* MgCd2AsClI2 (Pm): DFT-r2SCAN static dielectric constant 8.0
* PdAu2Ga (Fmmm): DFT-PBEsol elastic Debye temperature 187.0 K
* Mg2AsH (R-3m): SCAN density of states within about 0.2 eV of the Fermi level 0.057 states/eV per atom
* Pt2FePd5 (I4/mmm): mBEEF formation energy -0.14 eV per atom
* Sr2CAs2ClBr (Cm), -1% [010] uniaxial strain: DFT-HSE06 calculated band gap 1.83 eV
* rhombohedral BaTiO3, +1.6% (0001) biaxial strain: DFT-PBEsol volume 13.0 Å³ per atom; vs measured: unstrained BaTiO3 (R3m): volume 12.84 Å³/atom (diffraction)
* BaHfS3 (Cmmm): DFT-HSE06 formation energy -2.00 eV per atom
* PTe (I4/mmm): HSEsol lowest optical phonon at the zone centre (negative if imaginary) -119.2 cm⁻¹
* ordered MgSe0.4Te0.6 (I-4m2), -0.8% [001] uniaxial strain: DFT-r2SCAN energy relative to the unstrained cell 0.128 meV/atom, uniaxial stress, positive in tension -0.166 GPa
* Li4CaAs2 (R-3m): DFT-r2SCAN volume 17.9 Å³ per atom
* NbRu2Pt (P4/mmm): DFT-PBEsol elastic Debye temperature 478.6 K
* B6N5Sb (Pmm2): DFT-r2SCAN volume 7.7 Å³ per atom
* chalcopyrite AgAlSe2 (I-42d): PBEsol+D3(BJ) calculated smallest direct gap 1.151 eV; vs measured: band gap 2.55 eV (chalcopyrite)
* NaLiS (P4_2/mmc): DFT-HSE06 volume 19.7 Å³ per atom
* CdCuO2 (I-42d): OFR2 magnetic moment 0.25 μB per atom
* Ca2MgN2 (C2/m): DFT-HSE06 calculated band gap 1.03 eV
* CaF2 (Pnnm): sX-LDA calculated band gap 8.93 eV; vs measured: CaF2 (Fm-3m): band gap 12.0 eV (approximate value)
* ordered Rb0.5Na0.5MgAs (P4mm), at the lattice parameters of KNaMg2As2: DFT-PBEsol (remark: doubtful) mean electronic relative permittivity 7.671, long-wavelength refractive index (mean over directions) 2.770
* ordered In0.2Al0.8P0.6Sb0.4 (R3m): DFT-HSE06 (remark: doubtful: it includes the strain energy of another functional's geometry) formation energy -0.42 eV per atom
* Mg4IrAuSn2 (P-6m2): DFT-PBEsol (remark: without LO-TO splitting) highest zone-center phonon 301 cm⁻¹
* HfTa2WO10 (P4), on the lattice of HfV2WO10: DFT-HSE06 calculated smallest direct gap 3.361 eV
* beta-W, +0.5% [110] uniaxial strain: DFT (LDA) density of states within about 0.2 eV of the Fermi level 0.318 states/eV per atom
* RbKH2I4 (I222): DFT (LDA) formation energy -1.06 eV per atom
* Hf3ZrCN3 (Pm-3m): DFT-HSE06 calculated band gap 0.00 eV